First-principles data

Crystal	Symmetry	System	Theory	Remark	Result	lab value
AlBN2	R3m	+0.8% biaxial strain in the (0001) plane	SevenNet-0 (machine-learned potential)	-	E(ε) − E(0) 1.693 meV atom⁻¹; half-trace of the in-plane stress tensor (compression negative) 4.051 GPa	-
fluorite-type strontium chloride	Fm-3m, #225	(001) plane strained biaxially by +2%	DFT (LDA)	-	E(ε) − E(0) 5.806 meV atom⁻¹; half-trace of the in-plane stress tensor (compression negative) 1.711 GPa	-
LiZnP (lithium zinc phosphide)	F-43m, #216	-	DFT (LDA)	-	calculated minimum direct energy gap 1.527 eV	-
LuRu2Sn	Fm-3m	-	DFT (r2SCAN)	-	density of states N(E) averaged over approximately EF ± 0.2 eV 1.053 states/eV per atom; mean carrier speed at the Fermi energy 2.851 10⁵ m/s	-
NiAl (nickel monoaluminide)	P-6m2, #187	-	DFT (PBE)	-	volume 13 Å³/atom	NiAl (Pm-3m): volume = 11.96 Å³/atom (diffraction)
Ni1 Pt1 Ru2	P-6m2, #187	-	DFT (PBEsol)	-	calculated bandgap 0.0 eV	-
δ-tungsten carbide	-	uniaxially strained by +1.2% along [0001]	DFT (PBEsol)	-	calculated bandgap 0.0 eV	unstrained WC (P-6m2): band gap = 0 eV (a metal, no gap)
ordered Nb0.75Ta0.25N	P-6m2, #187	-	DFT (r2SCAN)	-	volume 11 Å³/atom	-
sphalerite zinc telluride	-	(001) plane strained biaxially by +3%	DFT (r2SCAN)	-	E(ε) − E(0) 10.23 meV atom⁻¹; half-trace of the in-plane stress tensor (compression negative) 1.878 GPa	-
Cu1 Mg1 Pd1 Sn1	F-43m, #216	-	PET-OMAD-S (machine-learned potential)	-	volume 16 Å³/atom	-
AuIn2	Fm-3m	+2% uniaxial strain along [110], other dimensions held	DFT (PBE)	-	density of states N(E) averaged over approximately EF ± 0.2 eV 0.352 states/eV per atom; mean carrier speed at the Fermi energy 11.34 10⁵ m/s; E(ε) − E(0) 2.274 meV atom⁻¹; uniaxial stress σ (positive in tension) 1.438 GPa	-
cubic lutetium dihydride	-	(001) plane strained biaxially by +2.25%	PET-MAD-S 1.6 (machine-learned potential)	-	softest optical mode frequency at q = 0 (negative if unstable) 1003 cm^-1	-
As2 B1 Ga2 Sb1	I-4m2, #119	-	optB88-vdW	doubtful	density of states N(E) averaged over approximately EF ± 0.2 eV 0.036 states/eV per atom	-
fluorite-type copper dialuminide	-	-	DFT (PBEsol)	without LO-TO splitting	highest-frequency Γ mode without LO–TO splitting 289 cm^-1	-
fluorite-type nickel disilicide	-	4 GPa	DFT (LDA)	without LO-TO splitting	highest-frequency Γ mode without LO–TO splitting 349 cm^-1	-
K2Te (potassium telluride)	Fm-3m, #225	-	DFT (PBEsol)	-	Hill-averaged shear modulus GH 6.99 GPa; modulus of elasticity (Hill average) 18.03 GPa; elastic stiffness c11 24.09 GPa; elastic stiffness c12 9.41 GPa; elastic stiffness c44 6.76 GPa; Poisson's ratio (Hill) 0.290	-